Li$_2$MnN$_2$ (lithium manganese nitride) (space group No. 164), -1.5% uniaxial strain along [1-100] by PET-OMat-S (machine-learned potential) (remark: without LO-TO splitting) => highest optical phonon frequency at Γ 678 cm-1
Mn$_2$RuPtAs$_2$ (manganese ruthenium platinum arsenide) (space group No. 31) by PBEsol => mean atomic volume 14.5 Å3/atom
LiAuTe (lithium gold telluride) (space group No. 63) by PBEsol => density 8.075 g/cc, average nearest-neighbor distance ⟨d$_{NN}$⟩ 2.823 Å, lattice parameter along the a axis 4.644 Å, b lattice parameter 7.878 Å, lattice parameter c 7.452 Å, average distance from the Li site to its 6 nearest neighbors 3.218 Å
CdTe (cadmium telluride) (space group No. 139) by PET-MAD-S 1.6 (machine-learned potential) => mean atomic volume 28.2 Å3/atom; vs lab value: CdTe (F-43m): volume = 34.01 Å³/atom (diffraction)
NaBiO3 (space group R3c), started as R3c by HSE06@PBE => computed minimum direct band gap 1.424 eV
Pb (space group Fm-3m), at 3 GPa by PBEsol => lattice parameter along the a axis 4.846 Å, density 12.10 g/cc, average nearest-neighbor distance ⟨d$_{NN}$⟩ 3.427 Å, minimum first-shell distance around Pb 3.427 Å, distance from Pb to its farthest first-shell neighbor 3.427 Å, volume strain ε$_V$ -5.318 %; vs lab value: Pb (Fm-3m) at ambient pressure: density = 11.35 g/cm³ (at STP); Pb (fcc, Fm-3m) at ambient pressure: a = 4.939 Å (293 K)
zinc blende ZnS (space group No. 216) by PBE+D3(BJ) (remark: doubtful: it includes the strain energy of another functional's geometry) => enthalpy of formation -0.91 eV per atom; vs lab value: formation enthalpy = -1.051 eV/atom (sphalerite, 298 K)
Mo$_4$S$_3$Se$_5$ (space group No. 8) by PBE+D3(BJ) => mean atomic volume 18.8 Å3/atom